Calculated properties

According to DFT-r2SCAN, Cs2CaBrClI2 (Immm, #71) has a volume per atom of 43.1 Å3/atom.
According to HSEsol, PtSbTe (Pmn2_1, #31) has a volume per atom of 24.1 Å3/atom.
At the DFT-HSE06 level, the indium tin sulfide In2SnS (I-42d, #122) ((001)-plane biaxial strain: +1.5%) shows a volume per atom of 31.3 Å3/atom.
According to revPBE0, Ag2Ga2S3Te (C2, #5) has a volume per atom of 24.3 Å3/atom.
At the AM05 level, Ba5Sb2OSe (P4/mmm, #123) shows a volume per atom of 36.6 Å3/atom.
At the MS-B86bl level, KZn2BO3Cl2 (R32, #155) shows a volume per atom of 22.2 Å3/atom.
According to DFT (LDA), AgAl4 (R-3m) (+2% uniaxial strain along [11-20]) has a volume per atom of 16.0 Å3/atom.
At the DFT-PBEsol level, Ta2NbPt intermetallic (Fm-3m, #225) shows a volume per atom of 16.7 Å3/atom.
At the DFT-HSE06 level, BaLaS2F (P4/nmm) (-0.5% biaxial strain in the (100) plane) shows a volume per atom of 25.9 Å3/atom.
At the DFT-HSE06 level, the rubidium gold sulfide RbAuS (Cmcm, #63) shows a volume per atom of 31.6 Å3/atom. When it is measured, the volume is 29.63 Å³/atom (diffraction).
According to PET-OMat-S (machine-learned potential), rock-salt BaO has a volume per atom of 22.1 Å3/atom.
According to DFT-r2SCAN, Sc2O2Se (P-3m1, #164) has a volume per atom of 14.3 Å3/atom.
At the DFT-r2SCAN level, HfGe2SiO8 (I-4m2) shows a volume per atom of 10.5 Å3/atom.
At the WC level, the nickel palladium zinc arsenide NiPdZn2As2 (P-4m2, #115) (+1.5% uniaxial deformation along [100]) shows a volume per atom of 16.0 Å3/atom.
According to PET-MAD-S 1.6 (machine-learned potential), nine-layer rhombohedral BaRuO3 (+1.6% uniaxial deformation along [0001]) has a volume per atom of 13.8 Å3/atom. Measurements on unstrained BaRuO3 (R-3m) find a volume of 13.78 Å³/atom (diffraction).
According to DFT-HSE06, LaIrGa3 intermetallic (I4mm, #107) has a volume per atom of 20.0 Å3/atom.
According to optB88-vdW, the zinc lanthanum indium silicide Zn2LaInSi (I4mm, #107) has a volume per atom of 21.2 Å3/atom.
At the DFT-PBEsol level, CdNiC2O6 (R-3) (+2% biaxial strain in the (0001) plane) shows a volume per atom of 10.2 Å3/atom.
According to DFT-PBEsol, MgTiRhGa intermetallic (F-43m, #216) has a volume per atom of 14.7 Å3/atom.
At the optB88-vdW level, rhombohedral graphite (C) shows a volume per atom of 8.8 Å3/atom. In experiments on C (R-3m), the volume is 8.74 Å³/atom (diffraction).
At the DFT-HSE06 level, Mg2Sc2Ni intermetallic (I4/mmm, #139) ((001)-plane biaxial strain: -1%) shows a volume per atom of 20.3 Å3/atom.
According to DFT-PBEsol, gamma-Mg2SiO4 has a volume per atom of 9.4 Å3/atom. When Mg2SiO4 (Fd-3m) is measured, the volume is 9.36 Å³/atom (diffraction).
At the DFT-r2SCAN level, the titanium indium silicide Ti3InSi2 (P4/mmm, #123) shows a volume per atom of 15.9 Å3/atom.
According to DFT-r2SCAN, Rb2SrCd2S4 (C2/m) (+1% biaxial strain in the (001) plane) has a volume per atom of 29.4 Å3/atom.